HSE06+D3 run on ordered Hf0.5Ti0.5S2 (space group P-3m1), superlattice with 1/1 periodicity finished: calculated band gap = 1.16 eV
DFT-PBEsol run on NaCl-type lanthanum nitride finished: mean atomic volume = 18.1 Å^3/atom; vs lab value: volume = 18.50 Å³/atom (diffraction)
PBEsol+DMFT run on B19 TiAu martensite finished: maximum dynamically screened moment of a d shell in the paramagnetic state = 0.511 Bohr magnetons, largest instantaneous d-shell magnetic moment = 1.726 Bohr magnetons, mass enhancement factor = 1.537
OFR2 run on Ni2Cu (space group P-3m1) (remark: doubtful: it includes the strain energy of another functional's geometry) finished: E_form = 0.02 eV/atom
DFT-HSE06 run on ZrRu2SiGe (space group P4/mmm), superlattice with 1/1 periodicity finished: calculated band gap = 0.00 eV
DFT-r2SCAN run on Fe3Co (space group Pmmn) (remark: doubtful: it relaxed to a cell whose proportions differ from the given one's by over 8%) finished: electronic DOS in a window of about ±0.4 eV centered on the Fermi energy = 0.676 states/eV per atom, spin polarization ratio near the Fermi energy = -61.48 %, largest atomic spin magnetic moment = 2.922 Bohr magnetons
PET-MAD-S 1.6 (machine-learned potential) run on ordered AlAs0.5P0.5 (space group P-6m2), superlattice with 1/1 periodicity finished: Debye characteristic temperature from elastic data = 389.3 K
DFT-r2SCAN run on ScAlTe2 (space group P-3m1), superlattice with 4/4 periodicity finished: E_form = -0.77 eV/atom
HISS run on L10 NiFe finished: electronic DOS in a window of about ±0.4 eV centered on the Fermi energy = 0.477 states/eV per atom, spin polarization ratio near the Fermi energy = -62.00 %, largest atomic spin magnetic moment = 3.316 Bohr magnetons; vs lab value: NiFe (alloy, Fm-3m): ordered moment = 2.6 μB (for Fe, neutron diffuse scattering)
DFT-PBEsol run on Sc4Hf2TlIn (space group P4/mmm), superlattice with 3/3 periodicity finished: electronic DOS in a window of about ±0.4 eV centered on the Fermi energy = 0.996 states/eV per atom
DFT-r2SCAN run on MoAsP (space group Pmc21), superlattice with 1/1 periodicity finished: E_form = -0.38 eV/atom
DFT-PBEsol run on Ti2RhAu3 (space group P4mm) finished: mean atomic volume = 16.0 Å^3/atom
DFT-r2SCAN run on YRu3Ni2 (space group P6/mmm) finished: electronic DOS in a window of about ±0.4 eV centered on the Fermi energy = 1.077 states/eV per atom
r2SCAN+D3(BJ) run on ZrSeHI, sheet, two layers, turned 180°, Se over H finished: interlayer binding energy of the bilayer = 0.316 J m⁻²
DFT-PBEsol run on Fe4Co2MnNi (space group Pmmm), superlattice with 1/1 periodicity (remark: doubtful) finished: average distance d_avg from Mn to the 12 nearest atoms = 2.461 angstrom
DFT (LDA) run on A15 Cr3Ge finished: electronic DOS in a window of about ±0.4 eV centered on the Fermi energy = 0.763 states/eV per atom
DFT-r2SCAN run on CoGaGe (space group Pnma) finished: E_form = -0.10 eV/atom
DFT-PBEsol run on YAgO2 (space group P63/mmc) finished: mean atomic volume = 16.2 Å^3/atom
DFT-HSE06 run on hexagonal lutetium oxide finished: mass density = 10.33 g cm⁻³, mean nearest-neighbour distance = 2.224 angstrom, lattice constant a = 3.576 angstrom, c lattice constant = 5.778 angstrom, average distance d_avg from Lu to the 7 nearest atoms = 2.328 angstrom; vs lab value: Lu2O3 (Ia-3): density = 9423 kg/m³
DFT-PBEsol run on ordered Sr0.5Ca0.5O (space group R-3m), superlattice with 1/1 periodicity finished: Debye characteristic temperature from elastic data = 521.6 K
optB88-vdW run on PtAuNiGa (space group P4/mmm), 2 + 2 superlattice (remark: doubtful: it includes the strain energy of another functional's geometry) finished: E_form = -0.16 eV/atom
rSCAN run on ordered BaTa0.5Nb0.5O3 (space group Pmma), superlattice with 2/2 periodicity (remark: doubtful: it includes the strain energy of another functional's geometry) finished: E_form = -3.19 eV/atom
MVS run on SnGeSe4 (space group P2221), 2 + 2 superlattice finished: electron effective mass = 0.72 m_0
DFT-PBEsol run on ordered Hf0.5Zr0.5In3 (space group P4/nmm), superlattice with 2/2 periodicity finished: electronic DOS in a window of about ±0.4 eV centered on the Fermi energy = 0.308 states/eV per atom